Computed values

Compound, Space group, Case, Theory, Remark, Result, measured
orthorhombic Hf3MnN, Cmcm, -, r2SCAN, -, formation energy per atom -0.77 eV per atom, -
monoclinic Sc3SiSe, P21/m, -, r2SCAN, -, unit-cell edge length a 7.630 angstrom; lattice parameter b 3.783 angstrom; cell length c 7.643 angstrom; density 3.656 g/cm3; mean nearest-neighbour distance 2.711 angstrom; angle between the a and c axes of the conventional cell 95.13 degrees, -
AuAg4Sn, Amm2, "(110) surface, 7.7 Å film", HSE06, -, calculated band-gap energy 0.00 eV, -
hexagonal Ti5Sn3, P63/mcm, "substitutional Pb impurity at the Sn site (Pb_{Sn}), 1 out of 12", HSE06, -, energy of substitution 0.84 eV, -
tetragonal CoNi5, P4/mmm, -, HSE12, -, net spin moment 0.97 μB/atom, -
orthorhombic Pd2B, Pnnm, "substitutional W impurity at the Pd site (W_{Pd}), 1 out of 16", GAM, -, density of states N(E) averaged over approximately EF ± 0.4 eV 0.340 states/eV per atom, -
Cr4N, Fdd2, "(110) surface, 9.4 Å film", PBEsol, -, surface formation energy 3.06 J/m², -
orthorhombic Sc2Mn2Fe3CoC2, Fmmm, -, PBEsol, -, density 6.809 g/cm3; mean nearest-neighbour distance 2.057 angstrom; unit-cell edge length a 7.593 angstrom; lattice parameter b 7.597 angstrom; cell length c 7.614 angstrom; average distance from Co to its 2 nearest neighbors 1.898 angstrom, -
tetragonal SrRhGa3(100) surface, I4mm, 6.5-Å-thick slab, PBEsol, -, workfunction 3.68 eV, -
monoclinic Pb4SSeTe2(010) surface, Cm, 6.6-Å-thick slab, HSE06, -, E_vac − E_CBM 3.87 eV, -
tetragonal Ag6SnSb, P4/mmm, "substitutional Pb impurity at the Sn site (Pb_{Sn}), 1 out of 4", AM05, doubtful: it includes the strain energy of another functional's geometry, energy of substitution 0.47 eV, -
tetragonal Sr6InAl(100) surface, I4/mmm, 8.6-Å-thick slab, PBEsol, -, workfunction 2.81 eV, -
cubic Mn3V3Si2, Pn-3m, -, PBEsol, doubtful: the cell and its end members may not have kept one structure, mixing enthalpy with respect to Fm-3m Mn3Si and Fm-3m V3Si 72.43 meV atom⁻¹, -
tetragonal Ni2AgSi(110) surface, P4/mmm, 9.7-Å-thick slab, HSE06, -, density of states N(E) averaged over approximately EF ± 0.2 eV 0.234 states/eV per atom, -
trigonal Pb6Se5Te, P-3m1, -, r2SCAN, -, calculated minimum direct energy gap 0.729 eV, -
wurtzite-derived Mg2PN3, -, "substitutional In impurity at the Mg site (In_{Mg}), 1 out of 16", r2SCAN0, -, calculated maximum bandgap in the neighbourhood of the Fermi energy 2.893 eV; calculated E_LUMO − E_HOMO 2.008 eV; cell spin magnetic moment 1 Bohr magnetons; maximum atom-resolved spin moment 0.167 Bohr magnetons, "undoped Mg2PN3 (Cmc21): band gap = 5.3 eV (powder, N K-edge X-ray emission and absorption spectroscopy)"
tetragonal In4PAs2Sb, I-4, "neutral As antisite on the Sb site (As_{Sb}), 32 atoms per supercell", HISS, -, calculated maximum bandgap in the neighbourhood of the Fermi energy 0.684 eV; calculated E_LUMO − E_HOMO 0.684 eV, -
orthorhombic BaMnZnSe3, Cmcm, "substitutional Sb impurity at the Se site (Sb_{Se}) (6-fold site), 1 out of 18", PBEsol, not the ground state, cell spin magnetic moment 29 Bohr magnetons; maximum atom-resolved spin moment 4.421 Bohr magnetons, -
orthorhombic Nb5B2As, Fmmm, "neutral native B interstitial (B_{i}), 32-atom cell, μi = μi(pure element)", r2SCAN+SOC, -, E_f 2.41 eV, -
cubic TaIrZn2, F-43m, -, r2SCAN+SOC, -, formation energy per atom -0.33 eV per atom, -
monoclinic Cs2GeBr3Cl2I, Cm, -, r2SCAN, -, density 4.000 g/cm3; mean nearest-neighbour distance 2.756 angstrom; unit-cell edge length a 10.63 angstrom; lattice parameter b 11.01 angstrom; cell length c 7.616 angstrom; angle between the a and c axes of the conventional cell 133.7 degrees, -
ZrGe2O6, C2/c, "V substituting for Zr, 1 in 4", DD-RSH-CAM, doubtful, calculated maximum bandgap in the neighbourhood of the Fermi energy 6.302 eV, -
monoclinic Ni2BiSbAsP, P21, -, PBEsol, -, formation energy per atom -0.20 eV per atom, -
rhombohedral Ta3WO6, R3, "substitutional vanadium impurity at the Ta site (site 3 of 3), 1 out of 12", r2SCAN, -, spin polarization ratio near the Fermi energy 3.74 %, -
H2MnSeO5, C2/c, -, N12, not the ground state, calculated maximum bandgap in the neighbourhood of the Fermi energy 1.067 eV; calculated E_LUMO − E_HOMO 1.067 eV, -
monoclinic LiSiGeAs3, Cc, -, r2SCAN+D3(BJ), doubtful: it includes the strain energy of another functional's geometry, mixing enthalpy with respect to Imm2 LiGe2As3 and Imm2 LiSi2As3 -1.592 meV atom⁻¹, -
tetragonal Ca5GaGe2, I4/mcm, "substitutional In impurity at the Ge site (In_{Ge}), 1 out of 8", optPBE-vdW, doubtful: it includes the strain energy of another functional's geometry, energy of substitution 0.96 eV, -
tetragonal RuPtNi2Al2(110) surface, P4mm, 9.9-Å-thick slab, r2SCAN-L, -, workfunction 4.86 eV, -
AuInSb, F-43m, "neutral In-on-Au antisite, 48-atom cell", r2SCAN, -, average outward displacement of the defect's nearest neighbors 0.125 angstrom; maximum host-atom displacement 0.138 angstrom, -
hexagonal VCoSi(11-20) surface, P63mc, 3.9-Å-thick slab, optB88-vdW, doubtful: it includes the strain energy of another functional's geometry, surface formation energy 2.41 J/m², -
trigonal Rh7Pt2(10-10) surface, P-31m, 8.1-Å-thick slab, r2SCAN, -, density of states N(E) averaged over approximately EF ± 0.2 eV 1.730 states/eV per atom, -
hexagonal V2MoB6, P6/mmm, "substitutional Mn impurity at the vanadium site (Mn_{V}), 1 out of 6", HSE06, -, density of states N(E) averaged over approximately EF ± 0.4 eV 0.283 states/eV per atom; spin polarization ratio near the Fermi energy 0.61 %; cell spin magnetic moment 4.619 Bohr magnetons; maximum atom-resolved spin moment 3.626 Bohr magnetons, -